Calculated properties

GGA-PBEsol run on TiW2NbO8(010) surface in Cmm2, film thickness 6.9 Å finished: workfunction = 4.94 eV
vdW-DF-cx run on Ca2Mg3Y in P4/mmm finished: mean density of states in a window of roughly ±0.4 eV centred on EF = 0.931 states/eV per atom
MACE-MPA-0 (machine-learned potential) run on Co6BGe2 in P-62m, neutral B-on-Ge antisite, 27-atom cell, from the pure elements finished: formation enthalpy = 0.32 eV
HSE06 hybrid DFT run on La8SiBi5 in I-4, neutral interstitial O atom (O_i), vs. pure elements, 28 atoms/cell (remark: doubtful: it includes the strain energy of another functional's geometry) finished: formation enthalpy = -4.56 eV
HSE06 hybrid DFT run on indium arsenide(001) surface in P4_2/mnm, film thickness 6.5 Å finished: mean distance to the closest neighbouring atom = 2.631 angstrom, slab thickness between the outermost nuclei = 4.763 angstrom, minimum distance between any two atoms = 2.624 angstrom
r²SCAN+rVV10+SOC run on Ca5MgGa2 in Fmmm, neutral vacancy on the Mg sublattice (VMg), supercell size: 32 atoms finished: mean density of states in a window of roughly ±0.4 eV centred on EF = 0.820 states/eV per atom
HSE06+D3(BJ) run on gallium(II) sulfide in R-3m, Sc dopant on a Ga site (ScGa), 1/14 substitution finished: computed widest band gap in the vicinity of the Fermi level = 2.016 eV, computed E_LUMO − E_HOMO = 2.016 eV; vs experimental value: GaS (3-layer polytype, R-3m): band gap = 2.55 eV (film, room-temperature photoluminescence)
DFT-LDA run on D022 VPd3 in I4/mmm, Mo dopant on a vanadium site (Mo_V), 20% Mo-doped finished: mean density of states in a window of roughly ±0.4 eV centred on EF = 0.943 states/eV per atom, spin polarisation near the Fermi level = 12.39 %, net μ_spin per cell = 1.546 μ_B, largest local magnetic moment (spin contribution) = 0.374 μ_B
HSE06 hybrid DFT run on Ta4Cr3C7 in R3 finished: bulk modulus B0 = 293 GPa
r²SCAN0 run on Cd2OS in Cm, Se dopant on a S site (SeS) (site 1 of 2), 12.5% Se-doped finished: computed widest band gap in the vicinity of the Fermi level = 1.995 eV, computed E_LUMO − E_HOMO = 1.995 eV
BEEF-vdW run on Mo3Al2C in P4132, Pt substituting for Al, 12.5% Pt (remark: doubtful: the cells may differ in a second way, such as a distortion that only some of them made, so their differences needn't come from the stated change) finished: mean density of states in a window of roughly ±0.4 eV centred on EF = 0.630 states/eV per atom
GGA-PBEsol run on Cs2CaSe2 in C2/c, S dopant on a Se site (SSe), 1/12 substitution finished: computed widest band gap in the vicinity of the Fermi level = 2.243 eV, computed E_LUMO − E_HOMO = 2.243 eV
N12-SX run on ThCuAsO in P4/nmm, (100) surface, 3.9 Å film (remark: doubtful: this k-mesh is coarse for a metal) finished: E_vac − E_CBM = 3.29 eV
GGA-PBEsol run on YNbN2 in P63/mmc, (11-20) surface, 6.3 Å film finished: E_surf = 2.57 J/m2
GGA-PBEsol run on CoMnS3(010) surface in P2_1/m, film thickness 9.8 Å (remark: doubtful) finished: mean density of states in a window of roughly ±0.2 eV centred on EF = 0.597 states/eV per atom, spin polarisation near the Fermi level = -7.91 %, largest local magnetic moment (spin contribution) = 2.066 μ_B
vdW-DF2 run on V4SiSb2 in C2/c, Ge dopant on a Si site (Ge_Si), 1/4 substitution finished: mean density of states in a window of roughly ±0.4 eV centred on EF = 0.864 states/eV per atom